DFT results

Q: What does HSE06, on the structure from r2SCAN give for vigezzite (CaNb2O6)?
A: The ε_∞ (HSE06) is 4.63.

Q: What does HSE give for potassium yttrium magnesium sulfide (KYMg2S4) [R-3m]?
A: The theoretical energy gap is 3.7 eV.

Task: estimate the r²SCAN result for calcium cobalt oxide (Ca3Co2O6) [R-3c] (remark: the magnetic order is undecided).
Answer: volume magnetization μ_0M 0.38 T and energetic preference for ferromagnetism over the lowest-lying alternative ordering 0.0 meV per magnetic atom
In experiments on it, the saturation moment per atom is 0.4364 μB (Ca3Co2O6-type chain structure, magnetization).

Task: estimate the Boltzmann equation in PET-OMat, on a structure that the potential relaxed and DFT didn't result for AgFeGe2O6 [C2/c] (temperature: 300).
Answer: relative weight of the Wigner coherence term in κ_lat at 300 K (BTE with an ML interatomic potential) 23.59 %, four-phonon scattering fraction for heat-carrying phonons at 300 K (BTE, MLIP) 12.9 %, phonon mean-free-path at a normalised accumulated thermal conductivity of 0.5 at 300 K (Peierls–Boltzmann equation, ML interatomic potential) 9.6 nm, MLIP lattice thermal conductivity in the a direction at 300 K from the phonon BTE 1.65 W/m-K, κ_lat along the b axis at 300 K from the phonon Boltzmann equation with a machine-learned potential 2.02 W/m-K and c-axis lattice thermal conductivity at 300 K from the Boltzmann transport equation with a machine-learned potential 2.17 W/m-K